compound; symmetry; method; result; experiment
Sn2Y2Sr2O; I4/mmm; r2SCAN; "electrons per atom (filled shells, Y 4d) 1.8; band centre from the Fermi level (filled shells, Y 4d) -2.87 eV; electrons per atom (filled shells, Sn 5s) 1.5; band centre from the Fermi level (filled shells, Sn 5s) -7.12 eV; electrons per atom (filled shells, Sn 5p) 3.9; band centre from the Fermi level (filled shells, Sn 5p) -1.59 eV"; -
NbMnCoAl; F-43m; r2SCAN shifted to the HSE06 gap; "refractive index at long wavelengths 5.18; electronic permittivity 26.8; refractive index at 589 nm 6.33; onset of direct absorption at 1 per μm 1.21 eV; calculated onset above band gap 0.03 eV; onset of direct absorption at 10 per μm 1.46 eV"; -
Pt2Zn3Sn2; P63/mmc; r2SCAN; volume 18.1 Å³ per atom; -
L11 CoPt; R-3m; r2SCAN; net magnetic moment 1.12 μB per atom; CoPt (P4/mmm): net moment = 1.2 μB/atom
Zn4Ag7Ca3; C2/m; r2SCAN; "permittivity at 633 nm (ε1) -18; permittivity at 633 nm (ε2) 11"; -
AlGaZnTe2Se2; C2; r2SCAN+rVV10; "mean Bader charge (Zn) 0.70 e; mean Bader charge (Ga) 0.88 e; mean Bader charge (Al) 2.11 e; mean Bader charge (Te) -0.80 e; mean Bader charge (Se) -1.04 e"; -
ReBaO4; I41/a; r2SCAN; "mean Bader basin volume (Ba) 23.8 Å³; mean Bader basin volume (Re) 13.0 Å³; mean Bader basin volume (O) 16.3 Å³"; -
Ga3Zn4CaSr2; P-4m2; r2SCAN; formation energy -0.33 eV per atom; -